Simulation summary

HgYAuGa [F-43m, #216] was studied in HSE06, where its energy of formation equals -0.51 eV per atom. Within PET-MAD-S 1.6 (machine-learned potential), chalcopyrite CuInSe2 [I-42d] is found to have a volume of 24.6 Å³ per atom. In the lab, CuInSe2 (I-42d) shows a volume of 24.29 Å³/atom (diffraction). In2ZrF6 [P-3m1, #164] was studied in r2SCAN+rVV10 (remark: doubtful), where its hole mass (harmonic mean over directions) equals 2.980 m_e. CsMg2Cd2P3 [P4mm, #99] was studied in PET-OMat-S (machine-learned potential), where its volume equals 26.2 Å³ per atom. Y6In3PN2 [C2/m, #12] (fixed Sc6In3PN2 cell) was studied in PBEsol, where its density of states within about 0.4 eV of the Fermi level equals 0.442 states/eV per atom. Hf4WCr [P4/mmm, #123] was studied in r2SCAN, where its net moment equals 0.43 μB per atom. Within SG4, In2Ga2AsSb3 [Pmm2, #25] (remark: without LO-TO splitting) is found to have a top optical phonon of 221 cm⁻¹. La3AlO [Pm-3m, #221] was studied in HSE06 (remark: without LO-TO splitting), where its top optical phonon equals 359 cm⁻¹. Within HSE06, Heusler TiCu2Al is found to have an energy of formation of -0.30 eV per atom. Within r2SCAN, RbLiCdSe2 [I-4m2, #119] (fixed RbLiCdS2 cell) is found to have a calculated band gap of 2.24 eV. ordered In0.5Al0.5P [P-4m2, #115] (+1.5% (110) biaxial strain, out-of-plane dimension fixed) was studied in BEEF-vdW, where its energy relative to the unstrained cell equals 5.021 meV/atom and its mean in-plane stress, positive in tension equals 2.217 GPa. Within PBEsol, cubic titanium disulphide [Fd-3m, #227] is found to have a shear modulus (Hill average) of 31.38 GPa, a Young's modulus (Hill average) of 78.60 GPa, an elastic constant C11 of 82.89 GPa, an elastic constant C12 of 37.95 GPa, an elastic constant C44 of 39.24 GPa and a Poisson's ratio (Hill average) of 0.253. MgYAu4 [F-43m] was studied in HSE06, where its density of states within about 0.2 eV of the Fermi level equals 0.491 states/eV per atom. ordered Hf1.5Ti0.5Pb [Fmm2, #42] was studied in PET-OMat-S (machine-learned potential), where its volume equals 22.7 Å³ per atom. BaNiGe [P4/nmm, #129] was studied in LDA, where its density of states within about 0.2 eV of the Fermi level equals 0.740 states/eV per atom. Within BLYP, BaOsAsO6 [P312, #149] (remark: not the ground state) is found to have a density of states within about 0.2 eV of the Fermi level of 0.522 states/eV per atom, a spin polarisation near the Fermi level of 76.10 % and a largest spin moment on one atom of 0.653 μB. BaPbMo2O6 [Fm-3m, #225] was studied in PET-OMat-S (machine-learned potential) (remark: doubtful: the cell and its end members may not have kept one structure), where its energy of mixing from BaMoO3 and PbMoO3 in the Pm-3m structure equals 1.051 meV/atom. BiSbO3 [Pna2_1, #33] (under uniaxial strain of +1.5% in the [100] direction) was studied in PBEsol, where its energy relative to the unstrained cell equals 0.729 meV/atom and its uniaxial stress, positive in tension equals 0.918 GPa. Within HSE12, Ga3Al3Sb4As2 [P3m1, #156] is found to have a calculated smallest direct gap of 1.178 eV. Within PET-OMat-S (machine-learned potential), Pd3AgCu2 [P-3m1, #164] (+1.2% shear deformation between [11-20] and [0001]) is found to have an energy relative to the unstrained cell of 0.309 meV/atom and a shear stress of 0.547 GPa. TaMoN2 [Pmn2_1, #31] was studied in rMS-RPBEl, where its energy of formation equals -0.25 eV per atom. Within HSE06, ScIrRhAl [I-4m2, #119] is found to have a volume of 14.7 Å³ per atom. YAgTe2 [P-3m1, #164] was studied in DD-r2SCANH, where its calculated smallest direct gap equals 1.915 eV. Within HSE06, Na2Ga2TeSe3 [C2, #5] is found to have a calculated band gap of 2.68 eV.